Simulation summary

Formula  Space group  Case  Theory  Volume [Å³ per atom]  experiment
rhombohedral ordered In0.5Al0.5N  R3m  +1.6% uniaxial strain along [0001]  revTPSS  13.2  -
trigonal TiSnSe4  P-3m1  +1% biaxial strain in the (0001) plane  DFT-LDA  22.8  -
rhombohedral Al2O3  R3m  -  rigid-ion Morse (force field)  8.8  Al2O3 (R-3c): volume = 8.47 Å³/atom (diffraction)
tetragonal SnAs2S2Te2  I-4m2  -  DFT-LDA  24.2  -
monoclinic GeSi3C3Sn  Cm  +0.5% biaxial strain in the (100) plane  PET-OMat-S (machine-learned potential)  14.1  -
CuPt-ordered InGaAs2  R3m  -  DFT (PBEsol)  25.5  -
hexagonal WO3  P6/mmm  +0.5% uniaxial strain along [11-20]  DFT (PBE)  15.5  unstrained WO3 (P6/mmm): volume = 14.99 Å³/atom (diffraction)
cubic SrTiO3  Pm-3m  +2% uniaxial strain along [001]  r2SCAN+D3(BJ)  11.9  unstrained SrTiO3 (Pm-3m): volume = 11.91 Å³/atom (diffraction)
orthorhombic tridymite (SiO2)  C222_1  +1.5% uniaxial strain along [010]  DFT (PBEsol)  15.5  unstrained SiO2 (C2221): volume = 15.08 Å³/atom (diffraction)
rhombohedral ordered Mg0.5Zn0.5O  R-3m  -  MACE-MPA-0 (machine-learned potential)  9.9  -
trigonal Ga5BN4As2  P3m1  -  PET-MAD-S 1.6 (machine-learned potential)  13.4  -
cubic LiHfAu2  Fm-3m  at 2 GPa  RPBE  17.9  -